DFT results

NaNbS2 (P63/mmc) | GW (G0W0@PBE) | calculated direct band gap: 1.853 eV
wurtzite indium nitride (P6₃mc, hexagonal), uniaxially strained by +1% along [0001] | hybrid DFT (HSE06) | calculated direct band gap: 0.670 eV; vs observed: unstrained InN (P63mc): band gap 0.7 eV (photoluminescence)
rubidium yttrium sulfide (RbYS₂) (R3̄m, rhombohedral), fixed KYS₂ cell | DFT (PBEsol) | calculated direct band gap: 2.679 eV
α-quartz SiO2 (P3121), +2% biaxial strain in the (0001) plane, other dimensions held | PBE+D3(BJ) | calculated direct band gap: 6.054 eV; vs observed: unstrained SiO2 (P42/mnm): optical gap 8.75 eV (single crystal, 290 K, optical absorption threshold)
AlBN₂ (R3m, rhombohedral), (0001) biaxial strain, ε = +3% | GW (G0W0@PBEsol) | calculated direct band gap: 5.395 eV
wurtzite boron phosphide | PBE0@PBE | calculated direct band gap: 4.265 eV; vs observed: BP (F-43m): smallest direct gap 4.25 eV (film, photo- and electroreflectance)
SrTe (Fm-3m), on the lattice of BaTe | DFT (PBEsol) | calculated direct band gap: 2.190 eV; vs observed: unstrained SrTe (Fm-3m): smallest direct gap 3.6 eV (optical spectroscopy)
cubic cesium potassium antimonide | GW (G0W0@PBE) | calculated direct band gap: 1.863 eV; vs observed: band gap 1.0 eV
indium aluminum phosphide (InAlP₂) (P4̄m2, tetragonal), (100) biaxial strain, ε = +1.6% | DFT (PBE) | calculated direct band gap: 1.489 eV; vs observed: Al0.5In0.5P (alloy, F-43m): smallest direct gap 2.61 eV (film, 6e+17 carriers per cm³, p-type cladding layer in laser structure, photoreflectance)
zinc oxide (ZnO) (F4̄3m, cubic), uniaxially strained by -1% along [001] | PBE0@PBE | calculated direct band gap: 3.155 eV; vs observed: unstrained ZnO (zinc blende, F-43m): band gap 3.27 eV
zinc bromide (ZnBr₂) (R3̄m, rhombohedral) | r2SCAN+D3(BJ) | calculated direct band gap: 3.837 eV
NiSi₃P₄ (I4̄2m, tetragonal), (001) biaxial strain, ε = +2% | DFT (PBEsol) | calculated direct band gap: 0.408 eV
Al₂PAs (P4̄m2, tetragonal) | RPBE | calculated direct band gap: 1.607 eV
sphalerite-type cadmium selenide, (001) biaxial strain, ε = +2.4% | HSE06@PBE | calculated direct band gap: 1.224 eV; vs observed: unstrained CdSe (sphalerite, F-43m): band gap 1.7 eV (300 K, direct)
BeCdSSe (P3m1, trigonal), (0001) biaxial strain, ε = -2.4% | PBEsol+D3(BJ) | calculated direct band gap: 0.659 eV
SrS (Fm-3m), on the lattice of CaS | DFT (PBEsol) | calculated direct band gap: 2.305 eV; vs observed: unstrained SrS (NaCl structure, Fm-3m): smallest direct gap 4.83 eV (2 K, at X)
ScAlN2 (P-4m2) | hybrid DFT (HSE06) | calculated direct band gap: 4.191 eV
NaCl-type barium sulfide, (110) biaxial strain, ε = -1.6% | WC | calculated direct band gap: 2.046 eV; vs observed: unstrained BaS (NaCl type, Fm-3m): smallest direct gap 3.94 eV (single crystal, 2 K, direct gap at X point)
Ca₃NSb (Pm3̄m, cubic), (111) biaxial strain, ε = -2% | DFT (PBE) | calculated direct band gap: 0.276 eV
aluminum nitride (AlN) (F4̄3m, cubic) | DFT (PBE) | calculated direct band gap: 4.134 eV; vs observed: AlN (F-43m): smallest direct gap 5.93 eV (film, spectroscopic ellipsometry)
cubic aluminum phosphide, uniaxially strained by +2% along [001], zero transverse strain | HSE06@PBE | calculated direct band gap: 3.926 eV; vs observed: unstrained AlP (F-43m): smallest direct gap 3.56 eV (300 K)
indium gallium aluminum nitride (InGaAlN₃) (P3m1, trigonal), (0001)-plane biaxial strain: -2.4%, cell clamped out of plane | DFT (PBE) | calculated direct band gap: 0.754 eV
cadmium zinc telluride (CdZnTe₂) (P3m1, trigonal) | r2SCANh | calculated direct band gap: 1.851 eV
cubic SrF2 (Fm-3m), +0.75% biaxial strain in the (110) plane | HSE06@PBE | calculated direct band gap: 9.123 eV
strontium silver phosphide (SrAgP) (P6₃/mmc, hexagonal) | HSE06@PBE | calculated direct band gap: 1.071 eV
α-boron suboxide, (0001)-plane biaxial strain: -3%, cell clamped out of plane | HSE06@PBE | calculated direct band gap: 2.996 eV
cubic boron arsenide, (001) biaxial strain, ε = +2.4% | GW (G0W0@PBE) | calculated direct band gap: 3.682 eV; vs observed: unstrained BAs (zinc blende, F-43m): smallest direct gap 4.12 eV (300 K, spectroscopic ellipsometry)
beta-lithium antimonide, uniaxially strained by -1% along [111] | revTPSS | calculated direct band gap: 2.791 eV; vs observed: Li3Sb (Fm-3m): smallest direct gap 3.1 eV (film, optical)
GaAlN2 (P3m1), +1% biaxial strain in the (0001) plane | GW (G0W0@PBE) | calculated direct band gap: 4.223 eV
cesium rubidium bismuth chloride (Cs₂RbBiCl₆) (Fm3̄m, cubic) | r2SCAN+rVV10 | calculated direct band gap: 4.418 eV
Janus SnSSe (P3m1, trigonal), (0001) biaxial strain, ε = +2% | PBEsol+D3(BJ) | calculated direct band gap: 0.614 eV
AlBAs₂ (P4̄m2, tetragonal) | HSE06@PBE | calculated direct band gap: 1.399 eV